FeBi2 (space group Pnnm)
functional: MACE-MPA-0 (machine-learned potential)
remark: doubtful: it relaxed to a cell whose proportions differ from the given one's by over 8%
volume: 24.4 Å³/atom

tetragonal AgBa₂O₄Y (space group P4/mmm)
functional: DFT (r2SCAN)
volume: 20.1 Å³/atom

hexagonal AgRbSe (space group P6₃/mmc)
functional: DFT-PBEsol
volume: 28.8 Å³/atom

NiAl (space group P213)
functional: DFT-PBEsol
volume: 12.0 Å³/atom
observed: NiAl (Pm-3m): volume 11.96 Å³/atom (diffraction)

tetragonal NbNiSi (space group P4/nmm)
functional: DFT-PBEsol
volume: 13.3 Å³/atom

rhombohedral Al₄AsInP₄ (space group R3m), +2% uniaxial strain along [1-100]
functional: MACE-MPA-0 (machine-learned potential)
volume: 22.5 Å³/atom

rhombohedral CoHf₂V₃ (space group R3̄m), +2% uniaxial strain along [11-20]
functional: DFT-PBEsol
volume: 15.2 Å³/atom

KCdF2Br (space group P4/mmm)
functional: rSCAN
volume: 21.8 Å³/atom

trigonal KNaS₄Ta₂ (space group P3̄m1)
functional: PET-MAD-S 1.6 (machine-learned potential)
volume: 18.9 Å³/atom

Al2PAs (space group Pmc21), +0.5% uniaxial strain along [100]
functional: mBEEF
volume: 21.6 Å³/atom

monoclinic AcAlLi₂SSeTe₂ (space group Cm)
functional: DFT (r2SCAN)
volume: 25.9 Å³/atom

NaGdSe2 (space group R-3m), -2.4% biaxial strain in the (0001) plane
functional: PBEsol0
volume: 24.7 Å³/atom